Within r2SCAN with independent particles and r2SCAN's gap, perovskite KZnF3 [Pm-3m] (on the r2SCAN structure) is found to have an electronic permittivity of 2.30. As measured, it has an electronic permittivity of 2.17 (single crystal, infrared reflectivity at room temperature).
zinc telluride was studied in r2SCAN meta-GGA, where its volume equals 28.6 Å³ per atom. Experimentally, ZnTe (F-43m) has a volume of 28.08 Å³/atom (diffraction).
Within MS2, KAg2SbS4 [I-42m] is found to have a formation energy of -0.38 eV per atom.
Within BEEF-vdW, thorium sesquisulfide [Pnma] is found to have a lattice constant a of 10.918 Å, a lattice constant b of 3.942 Å and a lattice constant c of 10.988 Å. Measurements on Th2S3 (Pnma) find a = 10.99, b = 3.96, c = 10.85 Å (diffraction, on the paper's own axes).
Within OFR2, wurtzite-stannite copper cadmium germanium sulfide [Pmn2_1] is found to have a formation energy of -0.46 eV per atom.
Gd4GaSbS9 [Aea2] was studied in LAK, where its formation energy equals -1.75 eV per atom.
Within DFT-LDA, gold(III) chloride [P2_1/c] is found to have a volume of 23.8 Å³ per atom. As measured, AuCl3 (P21/c) has a volume of 26.81 Å³/atom (diffraction).
Within vdW-DF3-opt2, L10 FePt [P4/mmm] is found to have a longitudinal speed of sound of 4.82 km/s, a transverse speed of sound of 2.62 km/s and a Debye temperature of 362 K. In the lab, FePt (L1_0, P4/mmm) shows a Debye temperature of 340 K (correlated Debye model).
Within RPBE, Reuss's bound, as under hydrostatic pressure, tetragonal zircon BiVO4 [I41/amd] is found to have a bulk modulus of 89 GPa. Experiment gives BiVO4 (C2/c) a bulk modulus of 150 GPa.
Within vdW-DF-cx, Rb2TeI6 [Fm-3m] is found to have a lattice constant a of 11.552 Å.
lithium metasilicate [Cmc2_1] was studied in r2SCAN meta-GGA, where its volume equals 9.8 Å³ per atom. As measured, it has a volume of 9.83 Å³/atom (298 K, diffraction).
Within RPA, boron carbide [Cm] (structure from r2SCAN relaxation) is found to have a bulk modulus of 245 GPa. When B4C (R-3m) is measured, the bulk modulus is 248 GPa.